Simulation summary

BaAu2SnS4 (I222) by PET-OMat-S (machine-learned potential) → formation energy -0.76 eV per atom
Ag4Si (P-421c) by DFT (LDA) (remark: doubtful: it includes the strain energy of another functional's geometry) → formation energy 0.08 eV per atom
β-TaLi3O4 by DFT (LDA) (remark: doubtful: it includes the strain energy of another functional's geometry) → formation energy -2.79 eV per atom
Zn3BeTe3S (R3m) by DFT-PBEsol → formation energy -0.45 eV per atom
Co8MoNb3 (P3m1) by DFT-HSE06 (remark: doubtful) → formation energy -0.05 eV per atom
Nb2TiGe2 (P4/mbm) by PET-OMAD-S (machine-learned potential) → formation energy -0.61 eV per atom
Sr3BaO8 (Immm) by SOGGA (remark: doubtful: it includes the strain energy of another functional's geometry) → formation energy -1.94 eV per atom
Sc4Ti4SiGe3 (I4mm) by DFT-r2SCAN → formation energy -0.79 eV per atom
SnNi4Ag (F-43m) by DFT-r2SCAN → formation energy 0.09 eV per atom
NiNbHfSi2 (C2/m) by r2SCAN+rVV10 → formation energy -0.84 eV per atom
In2Rb2As2O (C2/m) by MACE-MPA-0+D3(BJ) (machine-learned potential) → formation energy -0.78 eV per atom
AlInCu2Te4 (I-4) by DFT-PBEsol → formation energy -0.25 eV per atom
NiZrHf2 (P4/mmm) by DFT (LDA) (remark: doubtful: it includes the strain energy of another functional's geometry) → formation energy -0.22 eV per atom
ZrNa2Ge2O7 (P-1) by DFT (LDA) (remark: doubtful: it includes the strain energy of another functional's geometry) → formation energy -2.47 eV per atom
BaLaAl2Ge2 (P-3m1) by r2SCAN+SOC (remark: doubtful: it includes the strain energy of another functional's geometry) → formation energy -0.67 eV per atom
NbZrCN (P3m1) by PET-OMat-S (machine-learned potential) → formation energy -1.05 eV per atom
LiCl (P42/mnm) by DFT-PBEsol → formation energy -1.86 eV per atom; vs measured: LiCl (Fm-3m): formation enthalpy -408.6 kJ/mol (298 K)
Ru3TaGe2 (P4/mmm) by PET-OMAD-S (machine-learned potential) → formation energy -0.33 eV per atom
Na3LiC2O6 (P-6m2) by DFT-PBEsol → formation energy -1.74 eV per atom
Mo2TaTi2 (R-3m) by DFT-PBEsol → formation energy -0.14 eV per atom
SnNiNb (F-43m) by r2SCAN-L (remark: doubtful: it includes the strain energy of another functional's geometry) → formation energy -0.16 eV per atom
CuPd (R-3m) by DFT-HSE06 (remark: doubtful: it includes the strain energy of another functional's geometry) → formation energy -0.17 eV per atom; vs measured: CuPd (Pm-3m): formation enthalpy -25.3 kJ/mol
Al2In6N4AsP3 (Cm) by DFT-r2SCAN → formation energy -0.22 eV per atom
SnAgAsTe3 (P21/m) by optB88-vdW (remark: doubtful: it includes the strain energy of another functional's geometry) → formation energy -0.06 eV per atom